Computed values

Task: estimate the PBE result for calcite-type nickel(II) carbonate (opposite spins on successive (10-10) layers).
Answer: computed band gap E_g 1.17 eV

Q: What does PBE give for CoGe2 (Cmce)?
A: The density of states within about 0.4 eV of the Fermi energy is 0.473 states/eV per atom.

Q: What does GFN1-xTB (tight binding) give for rock-salt titanium monocarbide (+2% biaxial strain parallel to (111))?
A: The lowest Γ-point phonon frequency excluding acoustic modes (imaginary reported as negative) is 344.4 cm^-1.

In the lab, unstrained Mo2GaC (MAX phase, P63/mmc) shows a band gap of 0 eV (a metal, no gap).
Task: estimate the r2SCAN+rVV10 result for Mo2GaC MAX phase (P63/mmc) (+1.2% biaxial strain in the (0001) plane).
Answer: computed band gap E_g 0.00 eV

Q: What does HSE06 give for rhombohedral Al2AsGa2Sb3 (R3m) (-0.5% biaxial strain parallel to (11-20)) (remark: doubtful: it includes the strain energy of another functional's geometry)?
A: The E(ε) − E(0) is -1.725 meV per atom.

Q: What does PBEsol give for cubic hafnium orthosilicate (F-43m) (-1% biaxial strain parallel to (111)) (remark: doubtful)?
A: The directionally averaged hole effective mass (harmonic mean) is 1.831 m_e.

Q: What does PET-MAD-S 1.6 (machine-learned potential) give for double perovskite AgAsCl6Cs2 (uniaxially strained by +2.4% along [001])?
A: The cell volume per atom is 28.7 A^3/atom.

Task: estimate the PBE result for orthorhombic Fe3PtB4 (iron platinum boride) (Imm2) (remark: doubtful: it includes the strain energy of another functional's geometry).
Answer: E_form -0.18 eV per atom

As measured, AgSbO3 (Fd-3m) has a volume of 13.44 Å³/atom (298 K, diffraction).
Q: What does PBEsol give for ilmenite silver antimonate (R-3)?
A: The cell volume per atom is 13.6 A^3/atom.

Measurements on ZrC (cubic, Fm-3m) find a formation enthalpy of -197 kJ/mol.
Task: estimate the PET-MAD-S 1.6 (machine-learned potential) result for hexagonal zirconium monocarbide (P63mc).
Answer: E_form -0.46 eV per atom

Task: estimate the LAK result for rhombohedral Au5Sn intermetallic (R32) (+1.5% biaxial strain parallel to (0001)).
Answer: density of states within about 0.2 eV of the Fermi energy 0.287 states/eV per atom

Q: What does PBEsol give for a sheet of Bi2SeTe2?
A: The directionally averaged hole effective mass (harmonic mean) is 0.322 m_e.

Task: estimate the PET-OMAD-S (machine-learned potential) result for GaAlP2 (R3m).
Answer: arithmetic mean of the Voigt and Reuss shear moduli 39.46 GPa, E_VRH 100.6 GPa, elastic stiffness constant C11 132.9 GPa, elastic stiffness constant C12 49.10 GPa, elastic stiffness constant C13 36.20 GPa and elastic stiffness constant C33 161.2 GPa

Q: What does r2SCAN give for tetragonal niobium phosphide (I41md) (uniaxially strained by -1.6% along [110])?
A: The average lateral strain is 0.387 %.

Task: estimate the optB86b-vdW result for a 2D sheet of tungsten telluride.
Answer: electron affinity (EA) 3.73 eV

Q: What does r2SCAN give for hexagonal AsC2ClFe4 (P-6m2)?
A: The cell volume per atom is 11.5 A^3/atom.

Task: estimate the r2SCAN result for cubic silver niobium oxide (Fd-3m).
Answer: compression modulus 134 GPa

Q: What does PBE give for CuTaO3 (R-3c)?
A: The electron effective mass is 0.58 m_e.

Task: estimate the r2SCAN result for tetragonal Ge4Si3Sn (P-4m2) (uniaxially strained by -1.6% along [001]).
Answer: directionally averaged hole effective mass (harmonic mean) 0.132 m_e, E(ε) − E(0) 1.905 meV per atom and uniaxial stress (+ tensile, − compressive) -1.639 GPa

Task: estimate the PET-OMAD-S (machine-learned potential) result for tetragonal CdHgSe2 (cadmium mercury selenide) (P-4m2) (+1% biaxial strain parallel to (001)).
Answer: cell volume per atom 28.6 A^3/atom

Measurements on LaAlO3 (R-3c) find a band gap of 5.6 eV (single crystal, optical measurement).
Task: estimate the PBE result for trigonal LAO (P3m1).
Answer: computed direct band gap 2.447 eV

Task: estimate the PBE result for Sr2AlBiO6 (Fm-3m).
Answer: mass per unit volume 6.468 g/cm³, average nearest-neighbor distance 2.127 Å, length of lattice vector a 8.046 Å and mean distance d_avg of the 6 nearest atoms from the Bi site 2.097 Å

Q: What does PBEsol give for Sr3TiRuO7 (I4mm) (-4.5% biaxial strain in the (110) plane, other dimensions held) (remark: doubtful)?
A: The largest atomic spin magnetic moment is 0.147 μ_B.

Task: estimate the PBEsol result for In2Ga2N3As (Pmm2) (+1.5% biaxial strain in the (100) plane).
Answer: length of lattice vector a 3.512 Å, lattice parameter b 7.175 Å, c-axis length 5.092 Å, mass per unit volume 6.289 g/cm³, average nearest-neighbor distance 2.123 Å and minimum first-shell coordination distance d_min of N 2.041 Å